Computed values

Crystal  Symmetry  Case  Theory  Remark  Result  experimental value
Ta<sub>4</sub>GaSi  I422, #97  on the lattice of Zr4GaSi  MS2  -  density of electronic states g(E) within roughly 0.2 eV on either side of the Fermi level 0.652 states/eV per atom  -
Gd3ScO  Pm-3m  +2.4% biaxial strain in the (001) plane  rMS-RPBEl  not the ground state  density of electronic states g(E) within roughly 0.2 eV on either side of the Fermi level 0.969 states/eV per atom; spin polarization near E<sub>F</sub> -21.75 %; largest single-site spin moment (m<sub>max</sub>) 6.994 μ_B  -
Pb<sub>2</sub>CaBiBr<sub>2</sub>Cl  P4/mmm, #123  -  LAK  -  density of electronic states g(E) within roughly 0.2 eV on either side of the Fermi level 0.112 states/eV per atom  -
MoRh  P2/m  -  HISS  -  density of electronic states g(E) within roughly 0.2 eV on either side of the Fermi level 0.537 states/eV per atom  -
HfCrSi<sub>2</sub>C<sub>4</sub>  P3m1, #156  -  LDA  -  density of electronic states g(E) within roughly 0.2 eV on either side of the Fermi level 0.264 states/eV per atom; spin polarization near E<sub>F</sub> 14.54 %; largest single-site spin moment (m<sub>max</sub>) 1.680 μ_B  -
Cs<sub>2</sub>AuCdI  P4/nmm, #129  at 2 GPa  rMS-RPBEl  -  density of electronic states g(E) within roughly 0.2 eV on either side of the Fermi level 0.279 states/eV per atom  -
Mg<sub>3</sub>Nd  Fm-3m, #225  -  SOGGA  -  density of electronic states g(E) within roughly 0.2 eV on either side of the Fermi level 2.464 states/eV per atom; average electron speed at the Fermi level 1.033 10⁵ m/s; spin polarization near E<sub>F</sub> 82.78 %; largest single-site spin moment (m<sub>max</sub>) 3.184 μ_B  ordered moment 1.3 μB (for Nd, 2 K, neutron diffraction)
In<sub>2</sub>GaTe<sub>3</sub>  P-3m1, #164  +1% biaxial strain in the (0001) plane  PBEsol  -  density of electronic states g(E) within roughly 0.2 eV on either side of the Fermi level 0.388 states/eV per atom; direction-averaged Drude plasma frequency 5.759 eV; basal-plane Drude plasma energy ħω_p 5.779 eV; ⟨ρλ⟩ (orientational average) 14.46 10⁻¹⁶ Ω m²; product of resistivity and electron mean free path in the ab plane 14.26 10⁻¹⁶ Ω m²; product of resistivity and electron mean free path along the c direction 14.89 10⁻¹⁶ Ω m²  -
RuPtZnAl  F-43m, #216  -  r2SCAN  -  density of electronic states g(E) within roughly 0.2 eV on either side of the Fermi level 0.276 states/eV per atom; average electron speed at the Fermi level 8.319 10⁵ m/s; direction-averaged Drude plasma frequency 6.127 eV; ⟨ρλ⟩ (orientational average) 11.21 10⁻¹⁶ Ω m²  -
Al<sub>4</sub>N<sub>2</sub>PAs  Pmm2, #25  -  r2SCAN+rVV10  -  density of electronic states g(E) within roughly 0.2 eV on either side of the Fermi level 0.095 states/eV per atom  -
TaZr2  P6/mmm  -  r2SCAN+D3(BJ)-ATM  -  density of electronic states g(E) within roughly 0.2 eV on either side of the Fermi level 1.166 states/eV per atom; average electron speed at the Fermi level 3.493 10⁵ m/s  -
ScCu<sub>4</sub>Ga  Cmmm, #65  on the lattice of YCu4Ga  HSE06  -  density of electronic states g(E) within roughly 0.2 eV on either side of the Fermi level 0.425 states/eV per atom  -
Ga<sub>2</sub>InN<sub>2</sub>Sb  Cm, #8  -  PBEsol  -  density of electronic states g(E) within roughly 0.2 eV on either side of the Fermi level 0.249 states/eV per atom  -
Ir<sub>2</sub>Au  Fd-3m, #227  on the lattice of Ni2Au  PBEsol+SOC  -  density of electronic states g(E) within roughly 0.2 eV on either side of the Fermi level 1.017 states/eV per atom  -
La<sub>2</sub>OsPd  Amm2, #38  -  r2SCAN  -  density of electronic states g(E) within roughly 0.2 eV on either side of the Fermi level 0.380 states/eV per atom; direction-averaged Drude plasma frequency 3.053 eV; ⟨ρλ⟩ (orientational average) 26.24 10⁻¹⁶ Ω m²  -
Mg<sub>4</sub>RhPd  P4/mmm, #123  -  SCAN+rVV10  -  density of electronic states g(E) within roughly 0.2 eV on either side of the Fermi level 0.342 states/eV per atom  -
ZnLaSn  I4/mmm, #139  on the lattice of MgLaSn  r2SCAN  doubtful: the average over energy may be far from the value at the Fermi level itself, and can even change the other way  density of electronic states g(E) within roughly 0.2 eV on either side of the Fermi level 0.396 states/eV per atom  -
Ni2AuSn  Fm-3m  -  GAM  -  density of electronic states g(E) within roughly 0.2 eV on either side of the Fermi level 0.569 states/eV per atom; average electron speed at the Fermi level 6.208 10⁵ m/s; arithmetic mean of the Voigt and Reuss shear moduli 49.96 GPa; E<sub>VRH</sub> 132.9 GPa; elastic stiffness constant C<sub>11</sub> 151.5 GPa; elastic stiffness constant C<sub>12</sub> 119.9 GPa  -
WMnNiAl  F-43m, #216  +1.5% shear strain between [001] and [110]  rMS-RPBEl  -  density of electronic states g(E) within roughly 0.2 eV on either side of the Fermi level 1.048 states/eV per atom; average electron speed at the Fermi level 2.726 10⁵ m/s; strain energy E<sub>s</sub> 1.169 meV/atom; tangential stress 1.938 GPa  -
Pt<sub>3</sub>Al  Pm-3m, #221  +1.6% biaxial strain in the (110) plane  r2SCAN  -  density of electronic states g(E) within roughly 0.2 eV on either side of the Fermi level 0.665 states/eV per atom; average electron speed at the Fermi level 3.986 10⁵ m/s; strain energy E<sub>s</sub> 9.726 meV/atom; half-trace of the in-plane stress tensor (compression negative) 6.481 GPa  -
TiTa<sub>2</sub>C<sub>2</sub>  Immm, #71  -  r2SCAN  -  density of electronic states g(E) within roughly 0.2 eV on either side of the Fermi level 0.431 states/eV per atom; direction-averaged Drude plasma frequency 4.549 eV; ⟨ρλ⟩ (orientational average) 12.42 10⁻¹⁶ Ω m²  -
Ga<sub>3</sub>B<sub>2</sub>NAs<sub>4</sub>  R3m, #160  -  PBEsol  -  density of electronic states g(E) within roughly 0.2 eV on either side of the Fermi level 0.079 states/eV per atom  -
CdLaZnIn2  I-4m2  -  PBEsol+D3(BJ)  -  density of electronic states g(E) within roughly 0.2 eV on either side of the Fermi level 0.262 states/eV per atom  -
TaWAu<sub>8</sub>  Cmmm, #65  -  OFR2  -  density of electronic states g(E) within roughly 0.2 eV on either side of the Fermi level 0.428 states/eV per atom  -
LaYCu<sub>2</sub>  P4/mmm, #123  -  LDA  -  density of electronic states g(E) within roughly 0.2 eV on either side of the Fermi level 0.874 states/eV per atom  -
Be<sub>2</sub>SnGeBi<sub>2</sub>As<sub>2</sub>  C2, #5  -  LDA  -  density of electronic states g(E) within roughly 0.2 eV on either side of the Fermi level 0.050 states/eV per atom  -
CuO  P42/mmc  +1.5% biaxial strain in the (100) plane  HSE06  -  density of electronic states g(E) within roughly 0.2 eV on either side of the Fermi level 0.371 states/eV per atom; average electron speed at the Fermi level 3.991 10⁵ m/s; strain energy E<sub>s</sub> 3.823 meV/atom; half-trace of the in-plane stress tensor (compression negative) 3.712 GPa  -
W<sub>2</sub>Mo<sub>4</sub>RuIr  Pmmm, #47  -  optPBE-vdW  -  density of electronic states g(E) within roughly 0.2 eV on either side of the Fermi level 1.159 states/eV per atom  -
Lu<sub>2</sub>PdAg  P4/mmm, #123  +1% uniaxial strain along [110]  WC  doubtful  density of electronic states g(E) within roughly 0.2 eV on either side of the Fermi level 0.570 states/eV per atom; average electron speed at the Fermi level 6.539 10⁵ m/s  -
HfP<sub>2</sub>  P6/mmm, #191  -  HISS  -  density of electronic states g(E) within roughly 0.2 eV on either side of the Fermi level 0.458 states/eV per atom; average electron speed at the Fermi level 9.548 10⁵ m/s  -
TiRu<sub>4</sub>Al<sub>3</sub>  P4/mmm, #123  -  PBEsol  -  density of electronic states g(E) within roughly 0.2 eV on either side of the Fermi level 0.697 states/eV per atom; arithmetic mean of the Voigt and Reuss shear moduli 109.5 GPa; E<sub>VRH</sub> 282.4 GPa; elastic stiffness constant C<sub>11</sub> 381.7 GPa; elastic stiffness constant C<sub>12</sub> 131.4 GPa; elastic stiffness constant C<sub>13</sub> 160.0 GPa  -
Hf<sub>2</sub>PdIn  P4/mmm, #123  -  r2SCAN-L  -  density of electronic states g(E) within roughly 0.2 eV on either side of the Fermi level 0.773 states/eV per atom; average electron speed at the Fermi level 3.812 10⁵ m/s  -